Calculated properties

formula & space group & system & theory & remark & result & observed \\
\hline
MgCaZn3Te5 & #44 & - & DFT (PBEsol) & - & calculated E_gap 1.36 eV & - \\
magnesium telluride & #160 & under 1.5 GPa & PET-OMat-S (machine-learned potential) & - & atomic volume 33.2 Å^3/atom & MgTe (P63mc) at ambient pressure: volume = 32.42 Å³/atom (diffraction) \\
Cu2InAlSe4 & #82 & -0.75% equibiaxial strain in (001) & HSE06 hybrid DFT & - & calculated direct band gap 1.514 eV; elastic strain energy 0.565 meV/atom; avg. in-plane stress (+ = tension) -0.527 GPa & - \\
Au2ZnSiSe2S2 & #5 & - & r2SCAN meta-GGA & without LO-TO splitting & maximum zone-center phonon frequency (no LO-TO splitting) 509 cm^-1 & - \\
W4S3Se5 & #156 & - & rVV10 & - & E_form -0.61 eV atom⁻¹ & - \\
B33 HfPt & - & - & PET-OMat-S (machine-learned potential) & - & atomic volume 18.9 Å^3/atom & HfPt (Pm-3m): volume = 16.85 Å³/atom (diffraction) \\
BaAuIn3 & #107 & - & DFT (PBEsol) & - & atomic volume 27.0 Å^3/atom & - \\
Co4HfZrSi4 & Cmmm & - & HSE06 hybrid DFT & - & atomic volume 13.0 Å^3/atom & - \\
KNaLiVTe4 & #82 & - & r2SCAN+SOC & - & calculated direct band gap 0.499 eV & - \\
gallium & #166 & - & HSE06 hybrid DFT & - & calculated E_gap 0.00 eV & Ga (Cmce): band gap = 0 eV (a metal, no gap) \\
CaClAt & #129 & - & rev-vdW-DF2 & - & maximum zone-centre phonon frequency ω_max of the modelled cell 241.4 cm^-1 & - \\
CuInSi2O6 & #155 & - & DFT (PBEsol) & - & minimum optical phonon frequency ω_min at the Γ point (imaginary modes negative) 14.91 cm^-1 & - \\
barium yttrium tantalate & #12 & - & HSE06 hybrid DFT & - & atomic volume 15.0 Å^3/atom & - \\
InGa3Sb2As2 & R3m & - & PET-MAD-S 1.6 (machine-learned potential) & - & atomic volume 27.3 Å^3/atom & - \\
CaSb2HfO6 & #146 & - & HSEsol & - & calculated direct band gap 4.472 eV & - \\
AsS2 & #5 & - & rVV10 & without LO-TO splitting & maximum zone-center phonon frequency (no LO-TO splitting) 458 cm^-1 & - \\
HfZrTiN3 & P-3m1 & - & r2SCAN+D3(BJ) & - & DOS near EF (about ±0.4 eV) 0.333 states/eV per atom & - \\
Fe2PtPd & #123 & +2.4% equibiaxial strain in (001) & HISS & doubtful: it relaxed to a cell whose proportions differ from the given one's by over 8% & minimum optical phonon frequency ω_min at the Γ point (imaginary modes negative) 120.8 cm^-1 & - \\
LiFe2IO6 & R3 & on the lattice of LiNi2IO6 & r2SCAN+rVV10 & - & largest single-site spin moment (m_max) 3.853 μB & - \\
Sr2CoO2Cl2 & #139 & - & DFT (PBEsol) & - & DOS near EF (about ±0.2 eV) 0.469 states/eV per atom; spin polarisation in the vicinity of the Fermi level -81.40 %; largest single-site spin moment (m_max) 1.904 μB & - \\
TiHf2Ga & #123 & - & vdW-DF-cx & doubtful & average electron speed at the Fermi level 2.641 10⁵ m/s & - \\
K2CaH3F & #71 & +0.5% equibiaxial strain in (001) & PET-MAD-S 1.6 (machine-learned potential) & - & elastic strain energy 0.201 meV/atom; avg. in-plane stress (+ = tension) 0.335 GPa & - \\
Hf3TaCN3 & #47 & - & HSE06 hybrid DFT & - & DOS near EF (about ±0.2 eV) 0.249 states/eV per atom; Voigt–Reuss–Hill shear modulus 179.7 GPa; modulus of elasticity (Hill average) 447.8 GPa; Poisson's ratio (Voigt–Reuss–Hill average) 0.246; polycrystalline longitudinal sound velocity 6.190 km s⁻¹; S-wave velocity of the polycrystalline material 3.592 km s⁻¹ & - \\
Y6Al5InO18 & #8 & - & r2SCAN meta-GGA & - & ε∞ (isotropic average) 3.623; direction-averaged n(0) 1.903 & - \\
K3Ag3As2 & R-3m & - & DFT (PBEsol) & - & atomic volume 26.8 Å^3/atom & volume = 27.64 Å³/atom (diffraction) \\
InGaBr6 & #5 & - & SCAN & doubtful & electron band mass 1.11 m_0 & - \\
Ti6BP2 & P-62m & - & r2SCAN meta-GGA & - & basal-plane resistivity due to electron-phonon scattering at 300 K 68.76 μΩ·cm; phonon-limited electrical resistivity ρc at 300 K 11.40 μΩ·cm; λe-ph 0.120; mean free path of electrons at 300 K 12.27 nm & - \\
ReWSe2Te2 & #156 & - & HSE06 hybrid DFT & doubtful: it includes the strain energy of another functional's geometry & E_form -0.16 eV atom⁻¹ & - \\
Ti6WO12 & R-3 & - & r2SCAN meta-GGA & - & minimum optical phonon frequency ω_min at the Γ point (imaginary modes negative) 128.9 cm^-1 & - \\
mercuric chloride & #156 & - & vdW-DF3-opt1 & - & atomic volume 25.0 Å^3/atom & HgCl2 (Pnma): volume = 27.37 Å³/atom (diffraction) \\
CaSnSe2 & C2/m & - & PET-MAD-S 1.6 (machine-learned potential) & - & atomic volume 26.8 Å^3/atom & - \\
V2SSe2Te & #156 & - & r2SCAN+D3(BJ) & without LO-TO splitting & maximum zone-center phonon frequency (no LO-TO splitting) 342 cm^-1 & - \\